| compound | space group | system | functional | result | experiment |
|---|---|---|---|---|---|
| Sr2AlNbO6 | Fm-3m | - | HSE06 | formation enthalpy -3.1 eV per atom | - |
| wolframite-type magnesium molybdate | No. 13 | at 4 GPa | r2SCAN | static dielectric constant 14 | MgMoO4 (C2/m) at ambient pressure: static permittivity 7 (polycrystal, microwave measurement) |